According to PET-OMAD-S+D3(BJ) (machine-learned potential), tetragonal SrCa$_2$NP (P4/mmm, no. 123) (remark: without LO-TO splitting) has a highest phonon wavenumber at q = 0 (without LO–TO splitting) of 379 cm⁻¹.

According to DFT-HSE06, rhombohedral Mg$_2$HgZn$_2$Te$_5$ (R3m, no. 160) (+6.75% shear strain between [0001] and [11-20]) (remark: without LO-TO splitting) has a highest phonon wavenumber at q = 0 (without LO–TO splitting) of 281 cm⁻¹.

At the DFT-PBEsol level, tetragonal MgAl$_2$Se$_4$ (I$\bar{4}$, no. 82) (remark: without LO-TO splitting) shows a highest phonon wavenumber at q = 0 (without LO–TO splitting) of 371 cm⁻¹.

According to DFT-r2SCAN, monoclinic Sc$_3$Se$_2$S$_2$ (C2/m, no. 12) (+3% biaxial strain in the (001) plane, other dimensions held) (remark: without LO-TO splitting) has a highest phonon wavenumber at q = 0 (without LO–TO splitting) of 289 cm⁻¹.

According to DFT-r2SCAN, tetragonal BaGaAlSe$_4$ (P4/nbm, no. 125) (+1.5% biaxial strain in the (001) plane) (remark: without LO-TO splitting) has a highest phonon wavenumber at q = 0 (without LO–TO splitting) of 397 cm⁻¹.

At the r2SCAN+D3(BJ) level, CdMg3S3Se (Pmm2) (remark: without LO-TO splitting) shows a highest phonon wavenumber at q = 0 (without LO–TO splitting) of 389 cm⁻¹.

At the DFT-PBEsol level, monoclinic Ca$_2$CuN$_2$ (C2/m, no. 12) (remark: without LO-TO splitting) shows a highest phonon wavenumber at q = 0 (without LO–TO splitting) of 631 cm⁻¹.

At the DFT-HSE06 level, tetragonal YZr$_2$N$_3$ (I4/mmm, no. 139) (+1% biaxial strain in the (001) plane, other dimensions held) (remark: without LO-TO splitting) shows a highest phonon wavenumber at q = 0 (without LO–TO splitting) of 516 cm⁻¹.

At the PET-OMat-S+D3(BJ) (machine-learned potential) level, monoclinic AsS$_2$ (C2, no. 5) (remark: without LO-TO splitting) shows a highest phonon wavenumber at q = 0 (without LO–TO splitting) of 485 cm⁻¹.

According to DFT-PBEsol, Be6S5O (P31m) (+1.6% biaxial strain in the (0001) plane, other dimensions held) (remark: without LO-TO splitting) has a highest phonon wavenumber at q = 0 (without LO–TO splitting) of 655 cm⁻¹.

According to DFT-r2SCAN, hexagonal TiGaB (P$\bar{6}$m2, no. 187) (+0.5% biaxial strain in the (0001) plane) (remark: without LO-TO splitting) has a highest phonon wavenumber at q = 0 (without LO–TO splitting) of 624 cm⁻¹.

According to DFT-r2SCAN, rhombohedral In$_7$N$_2$P$_4$As (R3m, no. 160) (-0.75% uniaxial strain along [11-20]) (remark: without LO-TO splitting) has a highest phonon wavenumber at q = 0 (without LO–TO splitting) of 516 cm⁻¹.

According to DFT-HSE06, A15 Cr$_3$Ge (-4.5% biaxial strain in the (111) plane, other dimensions held) (remark: without LO-TO splitting) has a highest phonon wavenumber at q = 0 (without LO–TO splitting) of 406 cm⁻¹.

At the DFT-r2SCAN level, PbCdSTe (Cm) (remark: without LO-TO splitting) shows a highest phonon wavenumber at q = 0 (without LO–TO splitting) of 230 cm⁻¹.

When unstrained Cu2CdSnTe4 (I-42m) is measured, the highest zone-centre phonon is 196 cm⁻¹ (powder, Raman). At the DFT-r2SCAN level, stannite-type Cu$_2$CdSnTe$_4$ (+0.75% uniaxial strain along [100]) (remark: without LO-TO splitting) shows a highest phonon wavenumber at q = 0 (without LO–TO splitting) of 186 cm⁻¹.

At the rVV10 level, hexagonal ScHBr$_2$ (P6$_3$/mmc, no. 194) (remark: without LO-TO splitting) shows a highest phonon wavenumber at q = 0 (without LO–TO splitting) of 1025 cm⁻¹.

According to DFT-PBEsol, monoclinic RuPSe (P2$_1$/c, no. 14) (at 3 GPa) (remark: without LO-TO splitting) has a highest phonon wavenumber at q = 0 (without LO–TO splitting) of 403 cm⁻¹.

According to SevenNet-l3i5 (machine-learned potential), tetragonal Mg$_4$Au$_3$Ga (P4/mmm, no. 123) (remark: without LO-TO splitting) has a highest phonon wavenumber at q = 0 (without LO–TO splitting) of 229 cm⁻¹.

At the DFT-r2SCAN level, orthorhombic HgZnSTe (I2$_1$2$_1$2$_1$, no. 24) (remark: without LO-TO splitting) shows a highest phonon wavenumber at q = 0 (without LO–TO splitting) of 290 cm⁻¹.

At the DFT (LDA) level, orthorhombic BaAgZn$_2$Ga (Imm2, no. 44) (remark: without LO-TO splitting) shows a highest phonon wavenumber at q = 0 (without LO–TO splitting) of 197 cm⁻¹.

According to PET-OMAD-S (machine-learned potential), monoclinic Li$_6$YLuSb$_4$ (C2/m, no. 12) (remark: without LO-TO splitting) has a highest phonon wavenumber at q = 0 (without LO–TO splitting) of 404 cm⁻¹.

At the DFT-r2SCAN level, monoclinic BaPbC$_4$N$_4$S$_4$ (C2, no. 5) (remark: without LO-TO splitting) shows a highest phonon wavenumber at q = 0 (without LO–TO splitting) of 2089 cm⁻¹.

According to DFT-PBEsol, orthorhombic Ga$_5$N$_4$As (Imm2, no. 44) (on the lattice of Al5N4As) (remark: without LO-TO splitting) has a highest phonon wavenumber at q = 0 (without LO–TO splitting) of 698 cm⁻¹.

At the SevenNet-l3i5+D3(BJ) (machine-learned potential) level, orthorhombic LaSeCl (Pmmn, no. 59) (remark: doubtful: it relaxed to a cell whose proportions differ from the given one's by over 8%; without LO-TO splitting) shows a highest phonon wavenumber at q = 0 (without LO–TO splitting) of 200 cm⁻¹.